Task: estimate the MS2 result for 1T-PtSe2 (P-3m1) (-1% biaxial strain in the (0001) plane).
Answer: mean density of states in a window of roughly ±0.2 eV centred on E_F 0.183 states/eV per atom and avg. Fermi velocity v_F 4.431 10⁵ m/s

Q: What does WC give for W3GeSi5 (Fmm2) (-3% uniaxial strain along [001], other dimensions held) (remark: doubtful)?
A: The mean density of states in a window of roughly ±0.2 eV centred on E_F is 0.081 states/eV per atom.

Q: What does GGA-PBE give for RhAuPb4 (I422) (uniaxial strain ∥ [110]: -0.8%)?
A: The mean density of states in a window of roughly ±0.2 eV centred on E_F is 0.510 states/eV per atom, the energy relative to the unstrained structure is 0.266 meV per atom and the longitudinal stress in uniaxial tension (+) or compression (−) is -0.519 GPa.

Task: estimate the DFT-LDA result for famatinite-type Cu3AsSe4.
Answer: mean density of states in a window of roughly ±0.2 eV centred on E_F 0.308 states/eV per atom

Task: estimate the r²SCAN result for CoFe (R-3m).
Answer: mean density of states in a window of roughly ±0.2 eV centred on E_F 0.754 states/eV per atom, avg. Fermi velocity v_F 3.559 10⁵ m/s, degree of spin polarisation around E_F -67.44 % and largest atomic spin magnetic moment 2.745 Bohr magnetons
In the lab, CoFe (ordered CsCl type, Pm-3m) shows an ordered moment of 3.05 μB (for Fe, approximate).

Task: estimate the r²SCAN result for an atomically thin sheet of TaPtS4.
Answer: mean density of states in a window of roughly ±0.2 eV centred on E_F 0.538 states/eV per atom

Q: What does r²SCAN give for alpha-Sn (Fd-3m)?
A: The mean density of states in a window of roughly ±0.2 eV centred on E_F is 0.030 states/eV per atom, the Hill-averaged shear modulus G_H is 25.11 GPa, the VRH-averaged elastic modulus E is 63.06 GPa, the C11 is 66.73 GPa, the C12 is 31.18 GPa and the C44 is 31.65 GPa.
In experiments on it, the C11 is 69 GPa (inelastic neutron scattering), the C12 is 29.3 GPa (gray tin) and the C44 is 36.2 GPa (gray tin, 300 K). In experiments on Sn (body-centred tetragonal, I41/amd), the shear modulus is 19 GPa. In experiments on Sn (β, I41/amd), the Young's modulus is 50 GPa.

Q: What does vdW-DF give for AuCuMg2Si2 (F222)?
A: The mean density of states in a window of roughly ±0.2 eV centred on E_F is 0.393 states/eV per atom.

Q: What does GGA-PBE give for nickel monogermanide (P6/mmm)?
A: The mean density of states in a window of roughly ±0.2 eV centred on E_F is 0.679 states/eV per atom.

Task: estimate the r²SCAN+rVV10 result for RbSr3AsSe2 (P4/mmm).
Answer: mean density of states in a window of roughly ±0.2 eV centred on E_F 0.208 states/eV per atom

Q: What does AM05+SOC give for TiTaRu2 (Fm-3m) (remark: doubtful)?
A: The mean density of states in a window of roughly ±0.2 eV centred on E_F is 0.842 states/eV per atom.

Task: estimate the r²SCAN result for tungsten monocarbide (R3m) (biaxially strained by -2.4% in the (0001) plane).
Answer: mean density of states in a window of roughly ±0.2 eV centred on E_F 0.355 states/eV per atom and avg. Fermi velocity v_F 4.831 10⁵ m/s

Q: What does vdW-DF-C09 give for FeNiB2 (Amm2) (uniaxial strain ∥ [010]: -1%)?
A: The mean density of states in a window of roughly ±0.2 eV centred on E_F is 0.467 states/eV per atom, the avg. Fermi velocity v_F is 2.833 10⁵ m/s, the degree of spin polarisation around E_F is 4.50 % and the largest atomic spin magnetic moment is 0.783 Bohr magnetons.

Q: What does LAK give for TiNbRu4Al2 (P4/mmm) (+1% biaxial strain in the (001) plane)?
A: The mean density of states in a window of roughly ±0.2 eV centred on E_F is 0.610 states/eV per atom.

Task: estimate the RPBE result for Pt3Zn3Sn2 (R3m).
Answer: mean density of states in a window of roughly ±0.2 eV centred on E_F 0.331 states/eV per atom

Task: estimate the DFT-LDA result for Au2SrSnO4 (P-3m1) (remark: doubtful).
Answer: mean density of states in a window of roughly ±0.2 eV centred on E_F 0.687 states/eV per atom